Simulation summary

Formula	Symmetry	Case	Theory	Result	expt.
NbP	I41md	-1.5% biaxial strain in the (100) plane	B3LYP	calculated energy band gap 0.00 eV	unstrained NbP (non-centrosymmetric tetragonal, I41md): band gap 0 eV (metallic, no gap)
Li2NbAsO6	R-3	-	DFT-PBE	atomic volume 9.9 Å^3/atom	-
HfGeZr2O8	P1	-	HSE06@PBE	calculated direct band gap 5.855 eV	-
NiAl7	I4/mmm	+1.2% biaxial strain in the (001) plane	DFT-PBEsol	lowest optical phonon frequency at Γ (imaginary shown as negative) 68.59 cm⁻¹	-